Task: estimate the G0W0 from HSE06 result for rhombohedral lanthanum nickel manganite in R-3 (start: HSE06).
Answer: Eg (G0W0/HSE06) 3.24 eV, G0W0/HSE06 lowest spin-allowed direct bandgap 3.85 eV, spin splitting of the conduction band edge (HSE06+G0W0) 0.85 eV and exchange splitting of the valence band maximum from G0W0 on top of HSE06 0.29 eV
Measurements on La2NiMnO6 (phase not stated) find a band gap of 1.08 eV (direct).

Task: estimate the G0W0 from HSE06 result for cubic perovskite NiAgF3 (start: HSE06).
Answer: Eg (G0W0/HSE06) 4.83 eV, G0W0/HSE06 lowest spin-allowed direct bandgap 4.85 eV, spin splitting of the conduction band edge (HSE06+G0W0) 0.00 eV and exchange splitting of the valence band maximum from G0W0 on top of HSE06 0.00 eV

Q: What does G0W0 from HSE06 give for K2NiFeO4 in I-4 (start: HSE06)?
A: The Eg (G0W0/HSE06) is 3.40 eV, the G0W0/HSE06 lowest spin-allowed direct bandgap is 3.52 eV, the spin splitting of the conduction band edge (HSE06+G0W0) is 1.50 eV and the exchange splitting of the valence band maximum from G0W0 on top of HSE06 is 0.68 eV.

Task: estimate the G0W0 from HSE06 result for cubic CsMnF3 in Pm-3m (start: HSE06).
Answer: Eg (G0W0/HSE06) 8.29 eV, G0W0/HSE06 lowest spin-allowed direct bandgap 8.32 eV, spin splitting of the conduction band edge (HSE06+G0W0) 0.00 eV and exchange splitting of the valence band maximum from G0W0 on top of HSE06 0.00 eV

Task: estimate the G0W0 from HSE06 result for chromium ferrite in Imma (start: HSE06).
Answer: Eg (G0W0/HSE06) 1.90 eV, G0W0/HSE06 lowest spin-allowed direct bandgap 3.36 eV, spin splitting of the conduction band edge (HSE06+G0W0) 1.77 eV and exchange splitting of the valence band maximum from G0W0 on top of HSE06 1.46 eV

Q: What does G0W0 from HSE06 give for Ni2InRuO6 (nickel indium ruthenium oxide) in R3 (start: HSE06)?
A: The Eg (G0W0/HSE06) is 1.94 eV, the G0W0/HSE06 lowest spin-allowed direct bandgap is 2.11 eV, the spin splitting of the conduction band edge (HSE06+G0W0) is 1.82 eV and the exchange splitting of the valence band maximum from G0W0 on top of HSE06 is 0.37 eV.

Task: estimate the G0W0 from HSE06 result for CdNiO2 (cadmium nickel oxide) in R-3m (start: HSE06).
Answer: Eg (G0W0/HSE06) 2.46 eV, G0W0/HSE06 lowest spin-allowed direct bandgap 2.50 eV, spin splitting of the conduction band edge (HSE06+G0W0) 0.00 eV and exchange splitting of the valence band maximum from G0W0 on top of HSE06 0.00 eV

Task: estimate the G0W0 from HSE06 result for KCrS2 in R-3m (start: HSE06).
Answer: Eg (G0W0/HSE06) 3.32 eV, G0W0/HSE06 lowest spin-allowed direct bandgap 3.56 eV, spin splitting of the conduction band edge (HSE06+G0W0) 0.26 eV and exchange splitting of the valence band maximum from G0W0 on top of HSE06 0.15 eV

Q: What does G0W0 from HSE06 give for KMn2O(BO3) in C2 (start: HSE06)?
A: The Eg (G0W0/HSE06) is 4.71 eV, the G0W0/HSE06 lowest spin-allowed direct bandgap is 4.83 eV, the spin splitting of the conduction band edge (HSE06+G0W0) is 0.00 eV and the exchange splitting of the valence band maximum from G0W0 on top of HSE06 is 0.00 eV.

Q: What does G0W0 from HSE06 give for CdCl2-type nickel iodide (start: HSE06)?
A: The Eg (G0W0/HSE06) is 3.16 eV, the G0W0/HSE06 lowest spin-allowed direct bandgap is 3.32 eV, the spin splitting of the conduction band edge (HSE06+G0W0) is 0.00 eV and the exchange splitting of the valence band maximum from G0W0 on top of HSE06 is 0.00 eV.
As measured, it has a band gap of 1.4 eV (300 K, photocurrent spectroscopy).

Q: What does G0W0 from HSE06 give for MnPdF4 (manganese palladium fluoride) in Cmmm (start: HSE06)?
A: The Eg (G0W0/HSE06) is 4.04 eV, the G0W0/HSE06 lowest spin-allowed direct bandgap is 4.14 eV, the spin splitting of the conduction band edge (HSE06+G0W0) is 1.60 eV and the exchange splitting of the valence band maximum from G0W0 on top of HSE06 is 1.16 eV.

Task: estimate the G0W0 from HSE06 result for iron(II) fluoride in C2/m (start: HSE06).
Answer: Eg (G0W0/HSE06) 5.28 eV, G0W0/HSE06 lowest spin-allowed direct bandgap 6.14 eV, spin splitting of the conduction band edge (HSE06+G0W0) 0.73 eV and exchange splitting of the valence band maximum from G0W0 on top of HSE06 2.24 eV

Q: What does G0W0 from HSE06 give for CrO(OH) in Pmn21 (start: HSE06)?
A: The Eg (G0W0/HSE06) is 5.00 eV, the G0W0/HSE06 lowest spin-allowed direct bandgap is 5.16 eV, the spin splitting of the conduction band edge (HSE06+G0W0) is 0.00 eV and the exchange splitting of the valence band maximum from G0W0 on top of HSE06 is 0.00 eV.
Experiment gives CrO(OH) (phase not stated) an optical gap of 3.0 eV (n-type inner layer of passive film on Cr, pH 8.5 buffer, photocurrent spectroscopy).

Task: estimate the G0W0 from HSE06 result for ZnNi2O3 (zinc nickel oxide) in P-3m1 (start: HSE06).
Answer: Eg (G0W0/HSE06) 4.30 eV, G0W0/HSE06 lowest spin-allowed direct bandgap 4.30 eV, spin splitting of the conduction band edge (HSE06+G0W0) 0.00 eV and exchange splitting of the valence band maximum from G0W0 on top of HSE06 0.00 eV

Task: estimate the G0W0 from HSE06 result for AgCoF3 in Pm-3m (start: HSE06).
Answer: Eg (G0W0/HSE06) 3.61 eV, G0W0/HSE06 lowest spin-allowed direct bandgap 3.65 eV, spin splitting of the conduction band edge (HSE06+G0W0) 0.00 eV and exchange splitting of the valence band maximum from G0W0 on top of HSE06 0.00 eV

Task: estimate the G0W0 from HSE06 result for cobalt(II) fluoride in I-42d (start: HSE06).
Answer: Eg (G0W0/HSE06) 7.26 eV, G0W0/HSE06 lowest spin-allowed direct bandgap 7.27 eV, spin splitting of the conduction band edge (HSE06+G0W0) 0.00 eV and exchange splitting of the valence band maximum from G0W0 on top of HSE06 0.00 eV

Task: estimate the G0W0 from HSE06 result for NaMnF4 (sodium manganese fluoride) in C2/m (start: HSE06).
Answer: Eg (G0W0/HSE06) 6.78 eV, G0W0/HSE06 lowest spin-allowed direct bandgap 6.86 eV, spin splitting of the conduction band edge (HSE06+G0W0) 1.48 eV and exchange splitting of the valence band maximum from G0W0 on top of HSE06 2.20 eV

Task: estimate the G0W0 from HSE06 result for rock-salt manganese(II) oxide in Fm-3m (start: HSE06).
Answer: Eg (G0W0/HSE06) 3.64 eV, G0W0/HSE06 lowest spin-allowed direct bandgap 4.22 eV, spin splitting of the conduction band edge (HSE06+G0W0) 0.00 eV and exchange splitting of the valence band maximum from G0W0 on top of HSE06 0.00 eV
As measured, it has a band gap of 3.6 eV (manganosite).

Q: What does G0W0 from HSE06 give for cobalt monochloride in Fm-3m (start: HSE06)?
A: The Eg (G0W0/HSE06) is 2.23 eV, the G0W0/HSE06 lowest spin-allowed direct bandgap is 2.54 eV, the spin splitting of the conduction band edge (HSE06+G0W0) is 0.00 eV and the exchange splitting of the valence band maximum from G0W0 on top of HSE06 is 0.00 eV.